{"formula": "Al2PN", "sg": "R3m", "xc": "PET-OMat-S (machine-learned potential)", "volume [Å³ per atom]": 15.2}
{"formula": "Sn2Si7C", "sg": "P1", "xc": "SevenNet-l3i5 (machine-learned potential)", "remark": "doubtful: it relaxed to a cell whose proportions differ from the given one's by over 8%", "volume [Å³ per atom]": 20.3}
{"formula": "hcp Sc", "xc": "LDA", "lowest optical phonon at the zone centre (negative if imaginary) [cm⁻¹]": 133.8}
{"formula": "zinc-blende HfC", "xc": "GGA-PBEsol", "shear modulus (Hill average) [GPa]": 22.40, "Young's modulus (Hill average) [GPa]": 64.25, "elastic constant C11 [GPa]": 169.6, "elastic constant C12 [GPa]": 160.3, "elastic constant C44 [GPa]": 54.49, "experiment": "HfC (Fm-3m): shear modulus 195 GPa (room-temperature experiment of Brown et al. 1966), Young's modulus 460 GPa"}
{"formula": "orthorhombic ordered Ta₀.₂₅Nb₀.₇₅O₂", "sg": "No. 47", "xc": "SevenNet-0 (machine-learned potential)", "bulk modulus [GPa]": 220}
{"formula": "MnFe2Ni3", "sg": "P4/mmm", "case": "-1.6% biaxial strain in the (001) plane", "xc": "MEAM (force field)", "energy relative to the unstrained cell [meV/atom]": 6.028, "mean in-plane stress, positive in tension [GPa]": -5.371}
{"formula": "trigonal LaY₂LuO₆", "sg": "No. 156", "case": "uniaxial strain ∥ [0001]: +4.5%, transverse dimensions constant", "xc": "HSE06@PBE", "theoretical band gap [eV]": 5.73}
{"formula": "orthorhombic Nb₅C₂N₃", "sg": "No. 71", "case": "+2.4% biaxial strain in (001), no Poisson relaxation", "xc": "GGA-PBE", "density of states within about 0.2 eV of the Fermi level [states/eV per atom]": 0.447, "energy relative to the unstrained cell [meV/atom]": 25.70, "mean in-plane stress, positive in tension [GPa]": 15.04}
{"formula": "trigonal In₄Al₂N₅P", "sg": "No. 156", "xc": "HSEsol", "theoretical band gap [eV]": 0.00}
{"formula": "trigonal Li₂SrSiO₄", "sg": "No. 152", "case": "+3.38% shear, axes [112̄0] and [11̄00]", "xc": "GGA-PBEsol", "theoretical smallest direct gap [eV]": 4.904}
{"formula": "trigonal Co₃Pd₄Sn₄", "sg": "No. 156", "xc": "SevenNet-0 (machine-learned potential)", "energy of formation [eV per atom]": -0.24}
{"formula": "cubic Fe₃Rh", "sg": "No. 225", "case": "with the lattice vectors of Fe₃Al", "xc": "GGA-PBEsol", "density of states within about 0.2 eV of the Fermi level [states/eV per atom]": 0.839, "mean Fermi velocity [10⁵ m/s]": 2.696, "spin polarisation near the Fermi level [%]": 4.64, "largest spin moment on one atom [μB]": 2.655}